DFT results

hybrid DFT (HSE06) run on Ba2Cu2ZrSe5 (C2/m) finished: net magnetic moment = 0.00 μB/atom
DFT (r2SCAN) run on HoY3N4 (Pm-3m, cubic) (remark: 4f levels left out) finished: calculated least direct gap = 0.54 eV
r²SCAN+U run on Fe12O13 (P-1, triclinic) finished: density = 5.63 g/cm³, energy above competing phases = 40 meV/atom
Boltzmann equation in the hybrid HSE06 run on ThHf2N4 (Pnma, orthorhombic), temperature: 300 finished: mean width of the phonons, as a share of their frequency, at 300 K by the Boltzmann equation in HSE06 = 2.14 %, share of the lattice thermal conductivity that is tunnelling between modes at 300 K by the Boltzmann equation in HSE06 = 7.28 %
DFT (r2SCAN) run on Zr3S4 (Cmmm, orthorhombic) finished: formation energy = -1.81 eV/atom
DFT (r2SCAN) run on Ca3Ga2P4 (C2/c) finished: formation energy = -1.05 eV/atom
DFT (r2SCAN) run on Mg2MnFe3 (P63/mmc, hexagonal) finished: density = 5.09 g/cm³, energy above competing phases = 155 meV/atom, cohesive energy = 3.29 eV/atom, states at Fermi level = 0.45 per eV per atom
DFT (r2SCAN) run on PdSbSe (P213) finished: volume = 21.7 Å³/atom; vs measured: volume 21.02 Å³/atom (diffraction)